Simulation summary

compound & symmetry & method & bulk modulus by AFQMC [GPa] & volume by AFQMC [Å³ per atom] & observed \\
\hline
ilmenite-type lithium metaarsenate & R-3 & AFQMC on the volume (with the RPA's size correction and r²SCAN's curve) & 89.2 & 9.42 & volume = 9.48 Å³/atom (diffraction) \\